* Fe1 Mn1 [Pm-3m]: DFT-LDA magnetic moment 1.47 μB per atom
* Cd1 Ga1 In1 O4 [R3m], at p = 7.5 GPa: GGA-PBEsol electron effective mass 0.17 electron masses
* Al1 Bi2 Co1 O6 [P4/mmm]: MACE-MPA-0 (machine-learned potential) volume 11.1 Å³ per atom
* Ge2 S1 Te1 [Cm], uniaxially strained by +1.2% along [100]: rev-vdW-DF2 volume 25.2 Å³ per atom
* Sr2TiNbO6 [P4/mmm]: GGA-PBE volume 12.9 Å³ per atom
* TaO [Pm-3m]: r2SCAN meta-GGA theoretical band gap 0.00 eV
* β-silicon nitride [P6_3/m]: GGA-PBE formation energy -1.06 eV per atom; vs experimental value: formation enthalpy -828 kJ/mol, or -1.226 eV/atom (powder, 298.15 K, fluorine combustion calorimetry)
* Ag1 In5 Te8 [C2]: GGA-PBEsol shortest distance from In to its first shell of neighbours 2.768 Å, longest distance from In to its first shell of neighbours 2.873 Å
* Li2TaNbO6 [C2], +2% biaxial strain in the (100) plane: GGA-PBEsol (remark: doubtful) electron effective mass 3.33 electron masses
* Ge7 Sn5 [R3]: PET-OMat-S (machine-learned potential) formation energy 0.04 eV per atom
* B1 aluminum nitride: GGA-PBE Poisson's ratio (Hill average) 0.168, longitudinal speed of sound in a polycrystal 11.60 km/s, transverse speed of sound in a polycrystal 7.327 km/s, elastic Debye temperature 1177 K; vs experimental value: AlN (P63mc): longitudinal speed of sound 10.72 km/s (typical polycrystalline ceramic, density 3.23 g/cm3), transverse speed of sound 6.27 km/s (ceramic, density 3.23 g/cm3), Debye temperature 1000 K (calorimetric, Debye fit to Cp over wide temperature range); AlN (hexagonal, P63mc): Poisson's ratio 0.25 (ceramic)
* C4 Pd1 Pt1 Rb4 [P-3m1], (0001)-plane biaxial strain: +3%: GGA-PBEsol lowest optical phonon at the zone centre (negative if imaginary) 32.05 cm⁻¹
* Mo1 S1 Se1 [P-6m2]: MACE-MPA-0 (machine-learned potential) (remark: doubtful: it includes the strain energy of another functional's geometry) formation energy -0.73 eV per atom
* ScGaAl2S6 [R3]: GGA-PBE theoretical band gap 1.71 eV
* Pb2SnNb3O9 [P-3m1]: SevenNet-0 (machine-learned potential) volume 13.9 Å³ per atom
* Mo1 S8 W3 [P-6m2]: PBE+D3(BJ) volume 17.4 Å³ per atom
* Ge1 O4 Si1 [P-42_1m], +1.5% axial strain along [001] at fixed cross-section: GGA-PBEsol mean distance to the nearest neighbour 1.810 Å, shortest distance from O to its first shell of neighbours 1.792 Å, longest distance from O to its first shell of neighbours 1.896 Å
* copper aluminum oxide [P3m1]: SevenNet-0 (machine-learned potential) bulk modulus 117 GPa; vs experimental value: CuAlO2 (R-3m): bulk modulus 200 GPa (high-pressure X-ray diffraction)
* hcp Hf [P63/mmc]: GGA-PBEsol density of states within about 0.2 eV of the Fermi level 0.795 states/eV per atom, mean Fermi velocity 3.534 10⁵ m/s, Drude plasma energy (mean over directions) 4.263 eV, Drude plasma energy (in the basal plane) 4.179 eV, Drude plasma energy (along c) 4.426 eV, resistivity times mean free path, ρλ (mean over directions) 13.52 10⁻¹⁶ Ω m²
* Cs2 Mn1 S2 [Ibam]: GGA-PBEsol (remark: not the ground state) largest spin moment on one atom 4.187 μB
* tungsten disulfide [P6_3/mmc], uniaxially strained by +1.5% along [1-100]: PBE+D3(BJ) mean transverse strain -0.246 %
* Ge1 Si2 [P-3m1], (0001)-plane biaxial strain: -3.6%: HSE06 hybrid DFT theoretical smallest direct gap 1.725 eV
* Nb1 Si6 Ta2 [C222]: SevenNet-l3i5 (machine-learned potential) volume 14.7 Å³ per atom
* tungsten dioxide, atomically thin sheet: HSE06@PBE theoretical band gap 2.17 eV